Computed values

When SnCSi2O8 (space group C2) (at 6 GPa) is calculated with PBE0@PBE, the calculated electronic band gap is 5.6 eV.

When Bi-I (+0.75% (0001) biaxial strain) is calculated with PBEsol, the out-of-plane strain ε$_{⊥}$ for the (0001) orientation is -0.873 %.

When tetragonal AgInSe$_{2}$ is calculated with MACE-MPA-0+D3(BJ) (machine-learned potential), the lowest Γ-point phonon frequency excluding acoustic modes (imaginary reported as negative) is 16.04 cm⁻¹.

When BiNbO$_{4}$ (space group Cmmm) is calculated with r2SCAN, the hole effective mass (harmonic mean over directions) is 0.377 m_e.

When Au$_{2}$BrF (space group I4$_{1}$md) is calculated with r2SCAN+D3(BJ)-ATM, the calculated direct band gap is 1.149 eV.

We ran r2SCAN on Ba$_{2}$YTaO$_{6}$ (space group Fm$\bar{3}$m) ([110] axis strained by +2%, remaining dimensions unchanged) and found that its calculated direct band gap is 3.805 eV. As measured, unstrained Ba2YTaO6 (Fm-3m) has a band gap of 4.6 eV (powder, diffuse reflectance).

When HfNbC$_{2}$ (space group P4/mmm) is calculated with PBE, the heat of formation is -0.8 eV per atom.

We ran revPBE on HfZrTi$_{4}$N$_{6}$ (space group C2/m) and found that its calculated electronic band gap is 0.0 eV.

When Mo3Fe3In2 (space group R-3m) is calculated with MACE-MPA-0 (machine-learned potential), the lowest Γ-point phonon frequency excluding acoustic modes (imaginary reported as negative) is 66.98 cm⁻¹.

When Ta$_{2}$NbC$_{3}$ (space group P$\bar{6}$) is calculated with PW91, the density of states N(E) averaged over approximately E$_{F}$ ± 0.2 eV is 0.666 states/eV per atom.

We ran r2SCAN on MoRu (space group R-3m) and found that its density of states N(E) averaged over approximately E$_{F}$ ± 0.2 eV is 0.962 states/eV per atom and its mean carrier speed at the Fermi energy is 5.726 10⁵ m/s.

When RbCdSb (space group P4/nmm) (+1.2% (001) biaxial strain) is calculated with LDA, the lowest Γ-point phonon frequency excluding acoustic modes (imaginary reported as negative) is 33.73 cm⁻¹.

When InGa$_{3}$Se$_{4}$ (space group P3m1) is calculated with PBE+D3(BJ), the CBM effective mass is 0.09 m_e.

When Cd$_{5}$S$_{3}$SeTe (space group Imm2) (pressure: 8 GPa) is calculated with PET-MAD-S 1.6 (machine-learned potential), the mean atomic volume is 25 Å3/atom.

When In$_{3}$Ag$_{5}$ (space group Pm) is calculated with PBEsol, the density ρ is 9.707 g/cm^3, the average nearest-neighbor distance is 2.856 Å, the a is 7.017 Å, the lattice parameter b is 3.057 Å, the lattice parameter c is 7.073 Å and the conventional unit-cell parameter β is 94.79 degrees.

When Al$_{4}$Se$_{3}$S (space group P3m1) is calculated with HSE06@PBE, the calculated direct band gap is 3.083 eV.

We ran PBEsol on 4H-SiC (space group P63mc) and found that its heat of formation is -0.3 eV per atom. Measurements on it find a formation enthalpy of -66.6 kJ/mol, or -0.345 eV/atom (4H).

When CuPt (space group P4/mmm) is calculated with LDA, the mean carrier speed at the Fermi energy is 4.016 10⁵ m/s.

When ZrN (space group P6$_{3}$/mmc) is calculated with LDA, the mean atomic volume is 12 Å3/atom. Measurements on ZrN (Fm-3m) find a volume of 11.99 Å³/atom (diffraction).

We ran PBE+U on Sr3CoV2O9 (space group P-3m1) and found that its net magnetization is 0.2 μ_B/atom.

When c-HfO$_{2}$ is calculated with LDA, the mean atomic volume is 10 Å3/atom. Measurements on it find a volume of 11.15 Å³/atom (diffraction).

We ran MACE-MPA-0 (machine-learned potential) on LaB$_{12}$Sn (space group P4/mmm) and found that its Voigt–Reuss–Hill shear modulus is 76.32 GPa, its VRH-averaged elastic modulus E is 200.9 GPa, its elastic stiffness coefficient c$_{11}$ is 351.4 GPa, its elastic stiffness coefficient c$_{12}$ is 90.31 GPa, its elastic stiffness coefficient c$_{13}$ is 92.82 GPa and its elastic stiffness coefficient c$_{33}$ is 384.4 GPa.

When Pd$_{2}$AgRu (space group Fm$\bar{3}$m) is calculated with PBEsol, the mean atomic volume is 15 Å3/atom.

When wurtzite ZnSe (-0.75% (0001) biaxial strain) is calculated with PET-MAD-S 1.6 (machine-learned potential), the mean atomic volume is 23 Å3/atom. Experimentally, unstrained ZnSe (P63mc) has a volume of 22.39 Å³/atom (diffraction).

We ran LDA on a sheet of InSbTe3 (remark: doubtful) and found that its IP is 5.1 eV.

We ran vdW-DF-cx on Pd (space group Fm$\bar{3}$m) and found that its density of states N(E) averaged over approximately E$_{F}$ ± 0.2 eV is 2.156 states/eV per atom, its mean carrier speed at the Fermi energy is 2.858 10⁵ m/s, its Voigt–Reuss–Hill shear modulus is 49.17 GPa, its VRH-averaged elastic modulus E is 136.2 GPa, its elastic stiffness coefficient c$_{11}$ is 230.7 GPa and its elastic stiffness coefficient c$_{12}$ is 180.2 GPa. Measurements on it find a shear modulus of 43 GPa (polycrystal), a Young's modulus of 117 GPa (fcc), a C11 of 226.1 GPa (single crystal, 300 K) and a C12 of 176.04 GPa (fcc, single crystal, 300 K, adiabatic).

When FeCoB2 (space group P21/m) (+3% uniaxial strain along [100], other dimensions held) is calculated with PBE, the density of states N(E) averaged over approximately E$_{F}$ ± 0.2 eV is 0.645 states/eV per atom, the spin polarisation of the electronic states near the Fermi level is -66.07 %, the highest spin magnetic moment among all atomic sites is 1.173 μB, the strain energy per atom is 9.367 meV per atom and the σ (uniaxial, tension positive) is 12.24 GPa.

When AlScSi$_{2}$O$_{7}$ (space group C2) is calculated with PBE, the mean atomic volume is 11 Å3/atom.

We ran PBEsol on Li$_{2}$SrTa$_{2}$O$_{7}$ (space group I4/mmm) (remark: without LO-TO splitting) and found that its ω$_{max}$(Γ) is 776 cm⁻¹.

We ran PBEsol on MgSiSb$_{2}$ (space group Pna2$_{1}$) and found that its mean atomic volume is 30 Å3/atom.

When WMoS$_{2}$Se$_{2}$ (space group P$\bar{6}$m2) (pressure: 8 GPa) is calculated with GW (G0W0 from LDA) (remark: doubtful), the calculated electronic band gap is 0.7 eV. As measured, WMoS2Se2 (alloy, P63/mmc) has an optical gap of 1.74 eV (nanostructure, UV-Vis absorbance).

When HfSi3O8 (space group P2) (-0.75% biaxial strain in the (001) plane) is calculated with PBE, the strain energy per atom is 1.723 meV per atom and the half-trace of the in-plane stress tensor (compression negative) is -3.949 GPa.